Computed values

[DFT (r2SCAN)] Y₃SiN [Pm3̄m] (remark: without LO-TO splitting): ω_max(Γ) = 464 cm-1
[DFT-PBEsol] wurtzite InAs, uniaxial strain ∥ [0001]: +3%: V/N = 28.5 A^3/atom; vs expt.: unstrained InAs (F-43m): volume 27.79 Å³/atom (diffraction)
[DFT (r2SCAN)] Cu₂ZnTiS₂Se₂ [Fmm2]: vt (polycrystal) = 2.135 km s⁻¹, Debye characteristic temperature from elastic data = 262.7 K
[rev-vdW-DF2] CuSiS₂Se [C2/m]: average distance from the Cu site to its 4 nearest neighbors = 2.375 Å
[PET-OMat-S (machine-learned potential)] ordered YHf₀.₅Zr₀.₅Rh₆ [I4/mmm]: C44 = 112.6 GPa, Poisson's ratio from the Hill-averaged bulk and shear moduli = 0.289, longitudinal wave velocity of the polycrystalline aggregate = 5.077 km s⁻¹, vt (polycrystal) = 2.764 km s⁻¹, Debye characteristic temperature from elastic data = 364.9 K
[DFT (r2SCAN)] HfTi₂C₄ [Immm]: Debye characteristic temperature from elastic data = 582.6 K
[PET-OMat-S (machine-learned potential)] TiO₂ [P6₃/mmc]: V/N = 24.8 A^3/atom; vs expt.: TiO2 (P42/mnm): volume 10.39 Å³/atom (300 K, diffraction)
[PBEsol0] Zn₄SbP₃Br₄ [Cm]: calculated band gap Eg = 1.77 eV